Computed values

compound & space group & system & theory & remark & result & experimental value \\
\hline
orthorhombic Sr2ZrHfO6 & Amm2, #38 & - & SevenNet-0+D3(BJ) (machine-learned potential) & - & volume 14.3 Å³/atom & - \\
trigonal Al4Se3S & P3m1, #156 & in the Ga4Se3S lattice & GW (G0W0@PBE) & - & calculated band gap 1.90 eV & - \\
rhombohedral SrSc2ZrO6 & R32, #155 & - & PBE & - & volume 13.0 Å³/atom & - \\
corundum-type indium(III) oxide & - & - & PET-OMAD-S (machine-learned potential) & - & volume 12.8 Å³/atom & volume = 12.61 Å³/atom (diffraction) \\
monoclinic TiSiP2I2 & Pm, #6 & under 0.5 GPa pressure & r2SCAN+D3(BJ) & - & lattice constant a 6.385 Å; lattice constant b 3.553 Å; lattice constant c 6.775 Å; density 4.233 g/cm³; mean distance to the nearest neighbour 2.454 Å & - \\
monoclinic GeSiN2O & Cc, #9 & - & PW91 & - & calculated smallest direct gap 3.682 eV & - \\
tetragonal RhCo4 & I4/mmm, #139 & - & PBE & doubtful: it includes the strain energy of another functional's geometry & energy of formation 0.07 eV/atom & - \\
tetragonal TiRu2Al & P4/mmm, #123 & - & PBEsol & - & density of states within about 0.2 eV of the Fermi level 0.633 states/eV per atom; mean Fermi velocity 3.845 10⁵ m/s & - \\